Formula & Space group & System & experiment & Theory & Remark & Result \\
\hline
rutile IrO$_2$ & - & Sc-for-Ir substitution ($\mathrm{Sc_{Ir}}$), 1 in 8 & - & WC & doubtful: it includes the strain energy of another functional's geometry & substitutional energy -6.48 eV \\
In5Sn2Bi4 & P2/m & neutral Bi-on-Sn antisite, 33-atom cell & - & vdW-DF3-opt2 & - & average DOS within approximately ±0.4 eV of the Fermi level 0.492 states/eV per atom \\
triclinic HfMoZrSnSe$_8$ & P-1 & - & - & PET-OMat-S (machine-learned potential) & doubtful: it includes the strain energy of another functional's geometry & formation energy referenced to the C2/m phases of HfMoSn$_2$Se$_8$ and HfMoZr$_2$Se$_8$ 15.09 meV/atom \\
In2AlAs3 & P-3m1 & - & - & DFT (r2SCAN) & doubtful: it includes the strain energy of another functional's geometry & formation energy -0.18 eV atom⁻¹ \\
orthorhombic Pb$_4$S$_3$Se & Pmmn & (100) slab, 4.2 Å film & - & hybrid DFT (HSE06) & - & theoretical direct band gap 2.340 eV \\
orthorhombic IrIn$_2$O$_6$ & Pnnm & neutral interstitial F atom ($\mathrm{F_{i}}$), 36-atom cell, from the pure elements & - & DFT (r2SCAN) & - & ΔE$_f$ -0.61 eV \\
tetragonal RbAgBr$_3$ & I4/m & neutral vacancy on the Ag sublattice ($\mathrm{V_{Ag}}$) (site 1 of 2), 30-atom cell & - & DFT (PBEsol) & - & average DOS within approximately ±0.4 eV of the Fermi level 0.361 states/eV per atom \\
monoclinic Al$_7$As$_5$Sb$_2$ & Cm & neutral interstitial Cu atom ($\mathrm{Cu_{i}}$), 28-atom cell & - & DFT (PBEsol) & doubtful: it relaxed to a cell whose proportions differ from the given one's by over 8% & theoretical HOMO-LUMO energy gap ΔE$_{HL}$ 0.000 eV \\
tetragonal CaMnAsH & P4/nmm & (100) slab, 3.8 Å film & - & mBEEF & - & work function 3.57 eV \\
orthorhombic InBr$_2$ & Pnna & Ga-for-In substitution ($\mathrm{Ga_{In}}$) (4-fold site), 1 in 16 & - & revPBE0 & - & theoretical largest spacing between adjacent energy levels near the Fermi level 3.929 eV; theoretical HOMO-LUMO energy gap ΔE$_{HL}$ 3.929 eV \\
cubic Sc$_6$Ga$_2$O & Fm-3m & - & - & DFT (PBEsol) & - & formation energy -1.03 eV atom⁻¹ \\
monoclinic K$_2$TeSe$_3$ & P2$_1$/c & - & - & hybrid DFT (HSE06) & - & theoretical direct band gap 2.789 eV \\
tetragonal CoNiCu & P4mm & (110) slab, 3.5 Å film & - & hybrid DFT (HSE06) & - & theoretical band gap 0.00 eV \\
tetragonal CdSnZn$_2$Te$_4$ & I-4 & (100) slab, 16.3 Å film & - & DFT (r2SCAN) & - & electron affinity 4.21 eV \\
monoclinic CaV$_3$O$_8$ & C2/m & - & - & DFT (PBEsol) & without LO-TO splitting & highest optical phonon frequency at Γ 956 cm⁻¹ \\
cubic Ba$_2$SnTiO$_6$ & Fm-3m & Ga-for-Ti substitution ($\mathrm{Ga_{Ti}}$), 1 in 4 & - & MS1 & doubtful: it includes the strain energy of another functional's geometry & substitutional energy 6.45 eV \\
Sb$_4$SeTe$_5$ & - & neutral vacancy on the Sb sublattice ($\mathrm{V_{Sb}}$) (next to 2 Se and 4 Te) in a sheet, 20-atom cell & - & DFT (PBEsol) & - & thickness between the outermost atoms 7.294 angstrom; average outward displacement of the defect's nearest neighbors -0.463 angstrom; maximum displacement of a host atom from its unrelaxed position 2.458 angstrom \\
rhombohedral LiSr$_3$TaO$_6$ & R-3c & neutral vacancy on the Ta sublattice ($\mathrm{V_{Ta}}$), 44-atom cell & - & DFT (PBEsol) & - & total magnetization of the cell 5 Bohr magnetons; highest spin moment of any atom 0.517 Bohr magnetons \\
cubic Sr$_2$UNiO$_6$ & Fm-3m & - & - & DFT (r2SCAN) & - & formation energy -2.91 eV atom⁻¹ \\
OsSbTe & P21/c & (001) surface, 9.2 Å film & - & PET-OMat-S (machine-learned potential) & - & surface formation energy 0.95 J m-2 \\
2H-MoTe$_2$ & P6$_3$/mmc & Ti-for-Mo substitution ($\mathrm{Ti_{Mo}}$), 1 in 8 & undoped MoTe2 (2H, P63/mmc): band gap 1.0 eV & DFT (r2SCAN) & - & theoretical largest spacing between adjacent energy levels near the Fermi level 0.586 eV; theoretical HOMO-LUMO energy gap ΔE$_{HL}$ 0.056 eV \\
rhombohedral MgNi$_6$Ga$_8$ & R-3 & - & - & SevenNet-l3i5 (machine-learned potential) & - & K$_0$ 111 GPa \\
tetragonal YbCoIn$_5$ & P4/mmm & neutral vacancy on the Co sublattice ($\mathrm{V_{Co}}$), 28-atom cell & - & DFT (PBEsol) & doubtful: the average over energy may be far from the value at the Fermi level itself, and can even change the other way & average DOS within approximately ±0.4 eV of the Fermi level 1.408 states/eV per atom \\
monoclinic Mg$_3$ZnS$_3$Te & Pm & - & - & DFT (PBEsol) & - & G$_{Hill}$ 17.58 GPa; Young's modulus (Voigt–Reuss–Hill average) 47.62 GPa; largest normal-mode wavenumber at the simulation cell's Brillouin-zone center 344.4 cm⁻¹; Poisson's ratio (Hill) 0.355; longitudinal wave velocity of the polycrystalline aggregate 4.982 km s⁻¹; aggregate shear-wave velocity V$_S$ 2.365 km s⁻¹ \\
orthorhombic Ca$_2$MgO$_3$ & Immm & (010) slab, 11.6 Å film & - & hybrid DFT (HSE06) & - & electron affinity 0.94 eV \\
hexagonal Mn & P6/mmm & - & - & DFT (PBEsol) & - & average DOS within approximately ±0.4 eV of the Fermi level 1.169 states/eV per atom \\
trigonal BaCaAu$_2$As$_2$ & P-3m1 & - & - & DFT (PBEsol) & - & lowest Γ-point phonon frequency excluding acoustic modes (imaginary reported as negative) 45.70 cm⁻¹ \\
orthorhombic CsBeF$_3$ & P2$_1$2$_1$2$_1$ & (001) slab, 19.4 Å film & - & DFT (r2SCAN) & doubtful & theoretical direct band gap 7.383 eV \\
tetragonal FeNi$_2$InC & P4/mmm & neutral In-on-Fe antisite ($\mathrm{In_{Fe}}$), 30-atom cell, from the pure elements & - & DFT (r2SCAN) & not the ground state & ΔE$_f$ 2.81 eV \\
tetragonal NbVFe$_2$ & P4/mmm & - & - & r2SCAN-L & - & average DOS within approximately ±0.2 eV of the Fermi level 0.727 states/eV per atom; avg. Fermi velocity v$_F$ 3.469 10⁵ m/s; spin polarization ratio near the Fermi energy -25.92 %; highest spin moment of any atom 0.455 Bohr magnetons \\
orthorhombic BaGeO$_3$ & - & (100) slab, 4.6 Å film & - & DFT (r2SCAN) & - & surface formation energy 0.59 J m-2 \\
monoclinic Al$_3$N$_2$P & Cm & - & - & hybrid DFT (HSE06) & - & theoretical largest spacing between adjacent energy levels near the Fermi level 0.936 eV; theoretical HOMO-LUMO energy gap ΔE$_{HL}$ 0.936 eV \\